PBEsol+DMFT predicts that 2H-NiBaO3 in P63/mmc, #194 has a largest lasting moment of a d shell in the paramagnet of 0.000 μB and a largest instantaneous moment of a d shell of 1.181 μB.
r²SCANh predicts that ZnCaO2 in Cmcm, #63 has a calculated smallest direct gap of 3.685 eV.
r2SCAN meta-GGA predicts that Hf2PbSrO6 in Imm2, #44 has a hole mass (harmonic mean over directions) of 1.841 m_e, a shear modulus (Hill average) of 86.62 GPa, a Young's modulus (Hill average) of 222.5 GPa, a Poisson's ratio (Hill average) of 0.284 and a longitudinal speed of sound in a polycrystal of 5.633 km/s.
MACE-MPA-0 (machine-learned potential) gives Cd4HgTe5 in R3m (remark: without LO-TO splitting) a highest zone-center phonon of 150 cm-1.
r2SCAN meta-GGA gives ZnPdBaSi in R3m, #160 a volume of 24 Å³/atom.
AM05 predicts that Tl4As3Bi in Amm2, #38 has a formation energy of 0.2 eV/atom.
MACE-MPA-0 (machine-learned potential) gives InPdHf in Cmcm, #63 a volume of 19 Å³/atom.
HSE06+BSE gives CaSiN2 in I-42d, #122 a binding energy of the lowest direct exciton of 0.649 eV, an energy of the lowest bright exciton of 4.892 eV and a refractive index at 589 nm with excitons of 2.222.
r2SCAN meta-GGA predicts that MgBaO2 in P4/nmm, #129 (P = 4 GPa) has a volume of 15 Å³/atom.
HSE06+D3 predicts that Tl4H4Te3Se in P1, #1 has a calculated band gap of 0.9 eV.
HSE06+D3(BJ) gives TaSnTiSe6 in P3m1, #156 a volume of 22 Å³/atom.
r2SCAN meta-GGA gives GaInO3 in R3c, #161 (+0.75% equibiaxial strain in (0001)) a volume of 11 Å³/atom. Experimentally, unstrained GaInO3 (P63/mmc) has a volume of 11.42 Å³/atom (diffraction).